AlSbO4 (P-421m, #113)
functional: HSE06@PBE
calculated energy gap: 4.1 eV

RuZrN2 (R-3m, #166)
functional: PBE
E_form: -0.7 eV/atom

MoNbTa2C2 (P3m1, #156)
functional: LDA
near-Fermi-level density of states (DOS, window half-width ≈ 0.2 eV): 0.350 states/eV per atom

Ba2RuNbO6 (P4/mmm)
functional: MACE-MPA-0 (machine-learned potential)
remark: without LO-TO splitting
top zone-centre optical mode: 568 cm⁻¹

AlB3As4 (P-43m), -3% biaxial strain in the (001) plane
functional: LDA
hole eff. mass (directional harmonic avg.): 0.230 mₑ

AlTlTe2 (I4/mcm, #140)
functional: PBEsol
electron effective mass: 0.35 mₑ

CdSn3Cu2O6 (P4mm)
functional: PBE+D3(BJ)
remark: doubtful: the average over energy may be far from the value at the Fermi level itself, and can even change the other way
near-Fermi-level density of states (DOS, window half-width ≈ 0.4 eV): 0.260 states/eV per atom
spin polarization near the Fermi level: -2.96 %

Fe (Fm-3m, #225)
functional: revPBE
remark: doubtful
near-Fermi-level density of states (DOS, window half-width ≈ 0.2 eV): 1.780 states/eV per atom
avg. Fermi velocity v_F: 3.491 10⁵ m/s
polycrystalline shear modulus in the Voigt-Reuss-Hill approximation: 165.3 GPa
aggregate Young's modulus Y (VRH): 412.1 GPa
elastic stiffness coefficient c11: 403.9 GPa
elastic stiffness coefficient c12: 204.4 GPa
measured: Fe (Im-3m): shear modulus = 82.19 GPa (single crystal, resonant ultrasound at room temperature); Fe (α, bcc, Im-3m): Young's modulus = 207 GPa (298 K)

InSe (R3m), at 1.5 GPa
functional: PBE+D3(BJ)
volume: 28 Å3/atom

ZnPr2O4 (I4/mmm, #139)
functional: PBEsol
net spin moment: 0.6 μB per atom

SnTiBa2O6 (P4/mmm, #123), -2% biaxial strain in the (001) plane
functional: PBE
volume: 13 Å3/atom

Ni6SbSe2 (I4mm, #107)
functional: MACE-MPA-0 (machine-learned potential)
E_form: -0.2 eV/atom

Si5C3Ge2 (R3m, #160), +2% biaxial strain in the (0001) plane
functional: GFN1-xTB (tight binding)
near-Fermi-level density of states (DOS, window half-width ≈ 0.2 eV): 0.074 states/eV per atom
E_strain: 7.966 meV atom⁻¹
mean in-plane stress σ_∥ (positive = tensile): 4.309 GPa

SnSSe, 2D form
functional: r2SCAN
remark: without LO-TO splitting
top zone-centre optical mode: 327 cm⁻¹

CdZnCl4 (C2/m)
functional: PBE+D3(BJ)
remark: without LO-TO splitting
top zone-centre optical mode: 238 cm⁻¹

BAlN2 (Cm, #8)
functional: rSCAN
volume: 8 Å3/atom

VH2 (Fm-3m), on the lattice of TiH2
functional: r2SCAN
remark: doubtful: the average over energy may be far from the value at the Fermi level itself, and can even change the other way
near-Fermi-level density of states (DOS, window half-width ≈ 0.2 eV): 0.386 states/eV per atom

Ge2N2O (Cmc21, #36)
functional: HSE06@PBE
calculated direct band gap: 4.122 eV

LiInO (P4/mmm, #123)
functional: r2SCAN
volume: 13 Å3/atom

NbC (P-6m2, #187), on the lattice of NbN
functional: PET-OMAD-S (machine-learned potential)
remark: without LO-TO splitting
top zone-centre optical mode: 547 cm⁻¹
measured: unstrained NbC (Fm-3m): zone-centre TO phonon = 17 THz (zone-centre optical mode, TO and LO not distinguished)

γ-AlTi (P4/mmm, #123)
functional: PBEsol
volume: 16 Å3/atom

SrB6 (Pm-3m, #221), -0.8% uniaxial strain along [110]
functional: PET-OMAD-S (machine-learned potential)
frequency of the lowest Γ-point optical mode (negative values denote imaginary frequencies): 204.0 cm⁻¹

ordered Cd0.25Hg0.25Zn0.5S (Cm, #8)
functional: Stillinger-Weber (force field)
polycrystalline shear modulus in the Voigt-Reuss-Hill approximation: 32.73 GPa
aggregate Young's modulus Y (VRH): 86.75 GPa
ν_H: 0.326
polycrystalline longitudinal sound velocity: 4.868 km s⁻¹
v_t (polycrystal): 2.476 km s⁻¹
Debye temperature from elastic constants: 293.8 K

ordered Sn0.125Ge0.875Se (Cm, #8), +0.8% biaxial strain in the (001) plane
functional: rVV10
remark: doubtful
electron effective mass: 0.42 mₑ

Zn6SeTe5 (Cm, #8)
functional: PET-MAD-S 1.6 (machine-learned potential)
polycrystalline shear modulus in the Voigt-Reuss-Hill approximation: 24.50 GPa
aggregate Young's modulus Y (VRH): 62.94 GPa
ν_H: 0.284
polycrystalline longitudinal sound velocity: 3.816 km s⁻¹
v_t (polycrystal): 2.095 km s⁻¹
Debye temperature from elastic constants: 230.4 K

Cu2Ni2Co (I4/mmm, #139)
functional: MACE-MPA-0 (machine-learned potential)
volume: 11 Å3/atom

RbPb2PBr2 (P-6m2), +2% biaxial strain in the (0001) plane, other dimensions held
functional: RPBE
remark: without LO-TO splitting
top zone-centre optical mode: 183 cm⁻¹

TiZrPbSrO6 (P4mm, #99)
functional: PBEsol
E_form: -2.9 eV/atom

WO3 (P-421m, #113), -1.5% biaxial strain in the (001) plane
functional: AM05
calculated energy gap: 0.8 eV
measured: unstrained WO3 (phase not stated): band gap = 2.6 eV (direct)

ZnCdMg4O6 (P2/m, #10)
functional: PBEsol+D3
remark: doubtful: it includes the strain energy of another functional's geometry
E_form: -2.3 eV/atom

BaCaNb2O6 (P4/mmm)
functional: PBEsol
near-Fermi-level density of states (DOS, window half-width ≈ 0.2 eV): 0.246 states/eV per atom

ordered Ga0.5Al0.5As (P-4m2, #115), -3% biaxial strain in the (001) plane
functional: GW (G0W0@PBE)
calculated energy gap: 1.6 eV